First-principles data

Formula & Space group & Case & experiment & Method & Remark & Result \\
\hline
Ba4P2S & I41/amd & neutral F interstitial, 28-atom cell & - & AM05 & - & calculated widest gap near the Fermi level 1.184 eV; calculated gap between filled and empty levels 0.000 eV \\
NbWS3Te & Pmm2 & Fe substituting for W (6-fold site), 25% Fe & - & OFR2 & - & density of states within about 0.4 eV of the Fermi level 0.381 states/eV per atom \\
PbTi₂SnO₆ & Amm2, no. 38 & Snᵢ⁰ defect, 30-atom cell, from the pure elements & - & r²SCAN & doubtful: it includes the strain energy of another functional's geometry & formation energy 5.99 eV \\
ZrTi₂Co₂Si₃ & Cmcm, no. 63 & - & - & HSE & - & volume 13.9 Å³/atom \\
Co5Ga3 & Cmmm & In substituting for Ga (8-fold site), 1 in 12 & - & GGA-PBEsol & doubtful: two programs disagree under PBEsol & substitution energy 1.35 eV \\
TiTaFeCo & F-43m, no. 216 & (110) slab, 6.3 Å film & - & EAM (force field) & - & surface energy 1.97 J/m2 \\
silver indium selenide & - & (11-20)-cut slab, about 9 Å thick (on the ordered crystal's own axes), with S for the outermost Se & - & BEEF-vdW & - & ionization potential 5.76 eV \\
YPtPdIn & F-43m & (110) surface, 11.8 Å film & - & r2SCAN+SOC & - & density of states within about 0.2 eV of the Fermi level 0.519 states/eV per atom \\
Ca₂Cu₂Ga & - & (100)-cut slab, about 8 Å thick, with Cd for the outermost Ca & - & r²SCAN & - & work function 4.43 eV \\
ZrSe2 & R-3m & sheet, 2 layers & ZrSe2 (P-3m1): electron affinity = 5.02 eV ((001) face, photoemission threshold minus known band gap) & rVV10 & - & electron affinity 5.34 eV \\
CaLaPd₂As₂ & P-3m1, no. 164 & (11-20) slab, 4.3 Å film & - & GGA-PBEsol & - & work function 4.11 eV \\
Y₃NiGa₃Si₂ & P31m, no. 157 & Si_Ga⁰ defect, 27-atom cell & - & GGA-PBEsol & - & density of states within about 0.4 eV of the Fermi level 0.430 states/eV per atom \\
TaTi5C4Si2 & P-3m1 & V substituting for Ti (site 1 of 3), 1 in 20 & - & HSE & - & density of states within about 0.4 eV of the Fermi level 0.258 states/eV per atom \\
MgScInS4 & Imma & Cr substituting for Sc, 1 in 4 & - & HISS & - & calculated widest gap near the Fermi level 2.249 eV; calculated gap between filled and empty levels 2.249 eV; net spin moment of the cell 3 μB; largest spin moment on one atom 3.004 μB \\
VPtGa & I4mm & (100) surface, 9.7 Å film & - & GGA-PBEsol & - & work function 4.39 eV \\
BaAg₂GeSe₄ & I-42m, no. 121 & - & - & revTPSS & doubtful: it includes the strain energy of another functional's geometry & formation energy -0.70 eV/atom \\
niobium disulfide & P-6m2, no. 187 & 2D sheet, 1 layer & - & rVV10 & - & work function 6.20 eV \\
ScAlGe & P4/nmm, no. 129 & Ta_Sc defect, 1 in 8 & - & MS-B86bl & doubtful: it includes the strain energy of another functional's geometry & substitution energy 1.25 eV \\
PdAuIn & R-3m, no. 166 & (11-20) slab, 4.4 Å film & - & r2SCAN+SOC & doubtful: it includes the strain energy of another functional's geometry & surface energy 0.83 J/m2 \\
InGa3Se3S & Pm & - & - & r2SCAN+D3(BJ) & - & volume 25.0 Å³/atom \\
NbCr & Pm-3m & - & - & r2SCAN-L & - & density of states within about 0.4 eV of the Fermi level 1.085 states/eV per atom \\
V₂Pt & I4/mmm, no. 139 & (101) slab, 12.9 Å film & - & GAM & - & density of states within about 0.2 eV of the Fermi level 1.046 states/eV per atom \\
K₂CaMgAs₂ & P-4m2, no. 115 & Sn_As defect, 1 in 8 & - & DD-r2SCANH & - & calculated gap between filled and empty levels 1.274 eV; net spin moment of the cell 1 μB; largest spin moment on one atom 0.388 μB \\
Ba₂CuBiO₆ & I4/mmm, no. 139 & - & - & HSE & - & calculated widest gap near the Fermi level 0.851 eV; calculated gap between filled and empty levels 0.851 eV \\